trigonal Ga4TeSeS2 in P3m1, No. 156 was studied in PBE+D3(BJ), where its volume equals 24.2 Å³ per atom.
Measurements on BiTaO4 (Pnna) find a volume of 13.72 Å³/atom (diffraction). Within MACE-MPA-0 (machine-learned potential), BiTaO4 in Cmmm (started as Cmmm) is found to have a volume of 14.6 Å³ per atom.
hexagonal Ba3BVO7 in P63mc, No. 186 was studied in PBE+U, where its volume equals 17.3 Å³ per atom.
In experiments on HfGa (Pbcm), the volume is 18.35 Å³/atom (diffraction). hexagonal HfGa in P-6m2, No. 187 was studied in MACE-MPA-0 (machine-learned potential), where its volume equals 19.6 Å³ per atom.
Experiment gives SnSe2 (P-3m1) a volume of 25.64 Å³/atom (diffraction). 1T-SnSe2 was studied in PBE+D3(BJ), where its volume equals 25.5 Å³ per atom.
trigonal ordered Ga0.625Al0.375Se in P3m1, No. 156 (-1% isotropic strain within the (0001) plane) was studied in r2SCAN+D3(BJ), where its volume equals 24.3 Å³ per atom.
SI2 in P42/mnm was studied in PET-OMat-S+D3(BJ) (machine-learned potential), where its volume equals 37.5 Å³ per atom.
tetragonal ordered Ge0.25Si0.75 in P-4m2, No. 115 (+1.5% isotropic strain within the (100) plane) was studied in GGA-PBEsol, where its volume equals 21.2 Å³ per atom.
rhombohedral ordered Hf0.8Zr0.2N in R-3m, No. 166 (at 10 GPa) was studied in PET-MAD-S 1.6 (machine-learned potential), where its volume equals 11.3 Å³ per atom.
Within optB88-vdW, Sr2TiSnO6 in I4/m is found to have a volume of 13.0 Å³ per atom.
AuAgI2 in R3m was studied in GGA-PBEsol, where its volume equals 32.9 Å³ per atom.
Within GGA-PBEsol, orthorhombic TiNbSi2 in Immm, No. 71 (-0.5% isotropic strain within the (001) plane) is found to have a volume of 14.8 Å³ per atom.